1. ZnB2C8N8, neutral vacancy on the carbon sublattice (VC) (site 2 of 2) in a sheet, 19-atom simulation cell: GGA-PBEsol (remark: doubtful: two programs disagree under PBEsol) largest spin moment on one atom 0.656 μB
2. Sc7CoCl12 [R-3], neutral native chlorine interstitial (Cl_i), 40-atom simulation cell: GAM theoretical gap between filled and empty levels 0.107 eV
3. Mg2CuGa8 [Cmmm], indium dopant on a gallium site (InGa) (site 1 of 3), 1-in-24 replacement: N12 density of states within about 0.4 eV of the Fermi level 0.371 states/eV per atom
4. MgZr4Cu [P4/mmm]: GGA-PBEsol volume 20.5 Å³/atom
5. MgCu2SiTe4 [Pmn21]: HSE density 5.114 g/cm³, mean distance to the nearest neighbour 2.572 Å, lattice constant a 8.634 Å, lattice constant b 7.359 Å, lattice constant c 7.051 Å, mean distance from Te to its 4 nearest neighbours 2.636 Å
6. monoclinic NiWO4, ruthenium dopant on a nickel site (RuNi), 1-in-4 replacement: HSE (remark: not the ground state) theoretical widest gap near the Fermi level 1.893 eV, theoretical gap between filled and empty levels 1.417 eV, net spin moment of the cell 6 μB, largest spin moment on one atom 1.757 μB [measured: NiWO4 (P2/c): optical gap = 3.0 eV (from a Tauc plot that assumes an indirect gap, at room temperature, by optical absorption, on a platelet of compacted powder)]
7. BiAlTe3(010) slab [P21/m], 8.3 Å thick film: HSE electron affinity 4.03 eV
8. Ge2O3 [R-3], nanosheet, 2 monolayers: rev-vdW-DF2 (remark: doubtful: two programs disagree under rev-vdW-DF2) electron effective mass 1.47 m_e